Calculated properties

1. wurtzite MgTe in P63mc: DFT (r2SCAN) wavenumber of the lowest-lying optical phonon at the Brillouin zone centre (negative if imaginary) 41.86 cm-1, mean phonon thermal conductivity κ_ph at a temperature of 300 K 16.65 W m⁻¹ K⁻¹, κ_ph(300 K) perpendicular to the c axis 15.70 W m⁻¹ K⁻¹, c-axis κ_lat at 300 K 18.55 W m⁻¹ K⁻¹, mean κ_lat of the monoisotopic crystal at T = 300 K 17.62 W m⁻¹ K⁻¹
2. Na3InI3Cl3 in P1: PET-OMAD-S (machine-learned potential) (remark: doubtful: the cell and its end members may not have kept one structure) Na3InCl6–Na3InI6 mixing energy (R-3 endmembers as reference) 12.33 meV atom⁻¹
3. GeSi3 in P3m1, at 2 GPa: DFT-PBEsol (remark: without LO-TO splitting) highest-frequency Γ mode without LO–TO splitting 502 cm-1; vs measured: Si0.75Ge0.25 (diamond-type random alloy, Fd-3m): highest zone-centre phonon = 502 cm⁻¹ (film, 300 K, Raman scattering)
4. MnFeZn2 in Fm-3m: DFT (r2SCAN) (remark: without LO-TO splitting) highest-frequency Γ mode without LO–TO splitting 236 cm-1
5. PbIn2BaCl6 in No. 146, fixed SrIn2PbCl6 cell: DD-RSH-CAM theoretical E_g 4.52 eV
6. Ti3NbSi4 in No. 25: DFT (r2SCAN) density of electronic states g(E) within roughly 0.2 eV on either side of the Fermi level 0.437 states/eV per atom
7. Zn3Hg2MgSe6 in No. 156: DFT-PBEsol theoretical E_g 0.17 eV
8. CaCu2SiSe2Te2 in C2: DFT (r2SCAN) effective mass of electrons 0.39 m0
9. Ac2LaNa3Te6 in No. 12: DFT (r2SCAN) mean atomic volume 36.4 Å³/atom
10. Sc4Se3STe2 in No. 5: r2SCAN+SOC E_form -1.82 eV per atom
11. TiTe2Se in No. 11: vdW-DF3-opt2 (remark: doubtful: it includes the strain energy of another functional's geometry) E_form -0.64 eV per atom
12. Ti2CSi in Imm2: PET-MAD-S 1.6 (machine-learned potential) (remark: without LO-TO splitting) highest-frequency Γ mode without LO–TO splitting 650 cm-1
13. MoP2 in C2/m, at 9 GPa: SevenNet-l3i5 (machine-learned potential) (remark: without LO-TO splitting) highest-frequency Γ mode without LO–TO splitting 453 cm-1
14. copper ditelluride in No. 58: DFT-PBEsol mean atomic volume 23.8 Å³/atom
15. ZnCd3Al4As4O4 in P1: hybrid DFT (HSE06) mean atomic volume 18.3 Å³/atom
16. Na3KSiCN4 in No. 8: DFT-PBEsol highest phonon frequency at q = 0 for the cell used in the calculation 1963 cm-1